## FeMgF$_4$ (Cmmm, no. 65)
MACE-MPA-0 (machine-learned potential) results
volume: 12.3 Å³/atom

## Ge$_2$SSe (P2$_1$/m, no. 11)
rev-vdW-DF2 results
volume: 22.2 Å³/atom

## PdCoAs (Pnma, no. 62)
PBE results
volume: 13.9 Å³/atom

## Ga$_2$In$_2$SSe$_3$ (Cm, no. 8)
r2SCAN+D3(BJ) results
volume: 26.1 Å³/atom

## VTaC2 (R-3m)
PET-OMat-S (machine-learned potential) results
volume: 10.2 Å³/atom

## ferroelectric LiTaO3 (R3c)
PET-OMat-S+D3(BJ) (machine-learned potential) results
volume: 10.5 Å³/atom
observed: volume 10.57 Å³/atom (293 K, diffraction)

## Rb (Im-3m)
PET-OMat-S (machine-learned potential) results
volume: 90.2 Å³/atom
observed: volume 88.37 Å³/atom (77 K, diffraction)

## Ag (Fm$\bar{3}$m, no. 225)
PET-OMat-S (machine-learned potential) results
volume: 17.9 Å³/atom
observed: volume 17.05 Å³/atom (293 K, diffraction)

## GaIn$_2$As$_3$ (Imm2, no. 44)
LDA results
volume: 25.7 Å³/atom

## MoSeTe (Pmn2$_1$, no. 31)
rVV10 results
volume: 24.9 Å³/atom

## Ti$_2$ZrHfSr$_4$O$_{12}$ (Pmm2, no. 25)
r2SCAN results
volume: 13.2 Å³/atom

## Ti$_2$ZrHfPb$_4$O$_{12}$ (I4mm, no. 107)
PBEsol results
volume: 13.4 Å³/atom